{"formula": "eta-Sn4Au", "sg": "Ccce", "case": "(001) plane strained biaxially by -2.25%", "xc": "DFT-PBEsol", "unit-cell edge length a [Å]": 6.401, "b lattice parameter [Å]": 11.47, "lattice parameter c [Å]": 6.582, "density ρ [g/cc]": 9.234, "average nearest-neighbor distance [Å]": 2.845, "shortest Sn–neighbor distance in the first coordination shell [Å]": 2.845, "experiment": "Sn4Au (Ccce): a = 6.516 Å (298 K, Bond X-ray diffractometry, on the paper's own axes); unstrained Sn4Au (η, PtSn4 type, Aea2): density 9.2 g/cm³"}